Simulation summary

BaRhF6 (R-3m) | r²SCAN | volume: 14.5 Å³ per atom
Ba₄GeAs₃P (P-43n), randomly mixed alloy | r²SCAN+rVV10 | volume: 32.9 Å³ per atom
Mo₄O₁₁ (Pnma) | r²SCAN | volume: 15.2 Å³ per atom [experiment: volume = 15.04 Å³/atom (diffraction)]
ordered Mg₀.₅Cd₀.₅Te (Pmn2₁) | r²SCAN+rVV10 | volume: 34.0 Å³ per atom
ilmenite-type magnesium metatitanate | r²SCAN | volume: 10.2 Å³ per atom [experiment: volume = 10.25 Å³/atom (diffraction)]
SrV₀.₇₅Nb₀.₂₅O₃ (Pm-3m), randomly mixed alloy | r²SCAN+U | volume: 12.0 Å³ per atom
Al₁₇N₃O₂₁ (P1) | r²SCAN | volume: 9.2 Å³ per atom
Sc₀.₇₅Mg₀.₂₅Ni₂Sn (Fm-3m), randomly mixed alloy | r²SCAN | volume: 14.8 Å³ per atom
B₂BaMnO₅ (P2₁/c) | r²SCAN+U | volume: 13.0 Å³ per atom
LaPd₃S₄ (Pm-3n) | r²SCAN | volume: 19.4 Å³ per atom
titanium(IV) pyrophosphate (Pa-3) | r²SCAN | volume: 13.5 Å³ per atom
Ni₀.₄₉₂Rh₀.₅₀₈ (Fm-3m), randomly mixed alloy | r²SCAN | volume: 12.4 Å³ per atom
(Fe₀.₈₇₅Ga₀.₁₂₅)₂O₃ (R-3c), randomly mixed alloy | r²SCAN+U | volume: 10.1 Å³ per atom
Zn₀.₅Mg₀.₅GeO₃ (R-3), randomly mixed alloy | r²SCAN | volume: 9.8 Å³ per atom
SrV3O8 (C2/m) | r²SCAN+U | volume: 14.1 Å³ per atom
Ru₀.₂₅Ni₀.₇₅Si (P2₁3), randomly mixed alloy | r²SCAN (remark: Its Ni was calculated without spin, though such an ion may have a moment. In our three tests the state with spin was the lower, so these values may be a wrong state's) | volume: 11.6 Å³ per atom
Ca5Ge4 (C2/m) | r²SCAN | volume: 25.7 Å³ per atom
Cu₂MoO₇Se (P2₁/c) | r²SCAN+rVV10 | volume: 13.3 Å³ per atom [experiment: volume = 13.56 Å³/atom (293 K, diffraction)]
YRhZn (Cmcm) | r²SCAN | volume: 18.8 Å³ per atom
(As₀.₆₂₅Ni₀.₃₇₅)₂Se₃ (P2₁/c), randomly mixed alloy | r²SCAN+rVV10 (remark: The cell didn't keep the structure that is given, since its atoms moved up to 1.1 Å from their sites and it was strained by 7%, so its values are those of a distorted form) | volume: 24.1 Å³ per atom
Ba₄O₆Zr (R-3c) | r²SCAN | volume: 18.4 Å³ per atom
Gd2Mo2O7 (I41/a) | r²SCAN+U | volume: 12.7 Å³ per atom
nickel monoboride (Cmcm) | r²SCAN | volume: 7.9 Å³ per atom [experiment: volume = 8.02 Å³/atom (diffraction)]
Nb3Se4 (P63/m) | r²SCAN | volume: 22.0 Å³ per atom [experiment: volume = 21.48 Å³/atom (diffraction)]